With DFT-LDA, we obtain for a (110) surface slab of CsCl (~8 Å thick, outermost Cs replaced by Tl) a nearest-neighbor distance averaged over all atoms of 3.260 angstrom, a height difference Δz between the highest and lowest atoms of 5.327 angstrom and a d<sub>NN</sub> between a substituted site and the rest of the film of 3.200 angstrom.

With DFT (r2SCAN), we obtain for the (001) surface of KSbS2 (space group C2/c) (14.6 Å film) a calculated band gap of 1.59 eV. Measurements on bulk KSbS2 (C2/c) find a band gap of 1.67 eV (polycrystal, 300 K, database entry flagged as not calculated).

Calculations on Pb<sub>2</sub>SnSeTe<sub>2</sub> (space group No. 164) with DFT-LDA yield a ΔE<sub>f</sub> of -0.37 eV atom⁻¹.

With DFT (r2SCAN), we obtain for the neutral Mo vacancy (V<sub>Mo</sub>) in A15 Mo<sub>3</sub>Os (calculated in a cell of 32 atoms) a density of electronic states g(E) within roughly 0.4 eV on either side of the Fermi level of 0.888 states/eV per atom.

Calculations on the (100) surface of RuO2 (space group P42/mnm) (6.7 Å film) with DFT (r2SCAN) yield a density of electronic states g(E) within roughly 0.2 eV on either side of the Fermi level of 0.613 states/eV per atom.

With DFT (r2SCAN), we obtain for NbWMo<sub>2</sub>S<sub>8</sub> (space group No. 6) a calculated band gap of 0.00 eV.

Calculations on an In dopant on a Sn site (In<sub>Sn</sub>) in perovskite BaSnO<sub>3</sub> (1-in-8 replacement) with PET-OMat-S (machine-learned potential) yield an energy of substitution of 1.64 eV.

With DFT (PBEsol), we obtain for a neutral Li interstitial in SnTi2O6 (space group C2) (36-atom cell) a net spin magnetization integrated over the cell of 1 Bohr magnetons and a largest local spin magnetic moment μ<sub>spin</sub> of 0.095 Bohr magnetons.